{"compound": "hexagonal KIBr2", "space_group": "#194", "method": "HSE", "bulk modulus [GPa]": 8}
{"compound": "orthorhombic bismuth tungsten oxide (Bi2WO6)", "space_group": "#41", "system": "-2.25% [010] uniaxial strain", "method": "PET-MAD-S 1.6 (machine-learned potential)", "energy relative to the unstrained cell [meV/atom]": 2.001, "uniaxial stress, positive in tension [GPa]": -2.004}
{"compound": "MoSi2-type AlAu2", "space_group": "#139", "method": "HSE", "density of states within about 0.2 eV of the Fermi level [states/eV per atom]": 0.209, "mean Fermi velocity [10⁵ m/s]": 13.04}
{"compound": "tetragonal yttrium ruthenium phosphide (YRu2P2)", "space_group": "#139", "method": "rSCAN", "density of states within about 0.2 eV of the Fermi level [states/eV per atom]": 0.349}
{"compound": "orthorhombic CaAgZnAl2 intermetallic", "space_group": "#44", "method": "r²SCAN", "volume [Å³/atom]": 20}
{"compound": "tetragonal In3P2Sb", "space_group": "#119", "system": "at p = 1 GPa", "method": "PET-OMAD-S (machine-learned potential)", "mean lattice thermal conductivity at 300 K [W/(m K)]": 10.65, "lattice thermal conductivity across the c axis at 300 K [W/(m K)]": 12.37, "mean lattice thermal conductivity at 300 K with a single isotope of each element [W/(m K)]": 10.69}
{"compound": "Ti3C2", "space_group": "R3m", "method": "GGA-PBEsol", "resistivity times mean free path, ρλ (along c) [10⁻¹⁶ Ω m²]": 33.44}
{"compound": "tetragonal lead scandium niobium oxide (Pb2ScNbO6)", "space_group": "#123", "system": "in the Pb2AlNbO6 lattice", "method": "r²SCAN+rVV10", "theoretical band gap [eV]": 1.4, "measured": "unstrained Pb2ScNbO6 (alloy, Pm-3m): band gap = 3.2 eV (optical absorption edge)"}